Computed values

monoclinic ordered Mg₀.₂₅Cd₀.₇₅S₀.₃₇₅Se₀.₆₂₅ (Cm), (001)-plane biaxial strain: +2%; r2SCAN; average volume per atom 27.3 Å³/atom
orthorhombic iron nickel boride Fe₃NiB₂ (Fmm2), ε_[001] = -2%, uniaxial; MACE-MPA-0 (machine-learned potential); average volume per atom 8.9 Å³/atom
orthorhombic manganese cobalt boride MnCoB₂ (Pmn2₁), ε_[100] = +1%, uniaxial; PBEsol; average volume per atom 7.8 Å³/atom
rhombohedral potassium molybdenum platinum fluoride K₄MoPtF₁₂ (R3̄m); PET-OMat-S (machine-learned potential); average volume per atom 17.5 Å³/atom
orthorhombic zirconium titanium vanadium silicide Zr₂TiVSi₄ (Pmm2), external pressure of 12 GPa; MACE-MPA-0 (machine-learned potential); average volume per atom 15.0 Å³/atom
orthorhombic tungstia (Cmcm); PET-OMAD-S (machine-learned potential); average volume per atom 14.0 Å³/atom; vs experiment: WO3 (P21/c): volume 13.24 Å³/atom (diffraction)
rhombohedral tungsten iridium oxide WIr₃O₈ (R3̄); PET-OMAD-S (machine-learned potential); average volume per atom 9.7 Å³/atom
cinnabar-type mercury(II) telluride; r2SCAN; average volume per atom 32.7 Å³/atom; vs experiment: HgTe (F-43m): volume 33.50 Å³/atom (diffraction)